DFT results

compound, space group, functional, result, observed
CaAlSiN3, Cc, r²SCAN, G-modulus 101 GPa; E 256 GPa, -
LiBO2, P4_12_12, HSE, calculated VBM–CBM gap 9.6 eV, LiBO2 (P21/c): optical gap = 7.56 eV (vacuum-UV transmission cutoff)